Calculated properties

- BrClCuO₂Pb₂ (I4mm): MACE-MPA-0 (machine-learned potential) atomic volume 21.1 Å³/atom
- C₃Hf₂NZr₂ (R-3m): GGA-PBEsol atomic volume 12.3 Å³/atom
- Zr2Ti2BiSb (I4mm): SevenNet-0 (machine-learned potential) atomic volume 21.3 Å³/atom
- Ti3GeO (Pm-3m): GGA-PBEsol atomic volume 13.3 Å³/atom
- Ga₄Ni₃Sr₂Zn (P-4m2): PET-OMat-S (machine-learned potential) atomic volume 18.7 Å³/atom
- S (sulfur) (P3₂21): rev-vdW-DF2 (remark: doubtful: it relaxed to a cell whose proportions differ from the given one's by over 8%) atomic volume 23.4 Å³/atom [experiment: S (Fddd): volume 26.15 Å³/atom (293 K, diffraction)]
- Y4Ag3Zn (P4/mmm), -1% biaxial strain in the (001) plane: GGA-PBEsol atomic volume 22.5 Å³/atom
- Be₄Te₅Zn (I-4m2): r²SCAN atomic volume 23.8 Å³/atom
- AgAsI₆Li₂ (R-3): r²SCAN atomic volume 32.0 Å³/atom
- ordered Hf₀.₅Zr₀.₅O₂ (I4₁/a), (001) in-plane biaxial strain of -1%: r²SCAN atomic volume 10.9 Å³/atom
- Au4Al5 (P-1): GGA-PBEsol atomic volume 16.2 Å³/atom
- Zn7S5Se2 (R-3m), at 4 GPa: GGA-PBEsol atomic volume 15.9 Å³/atom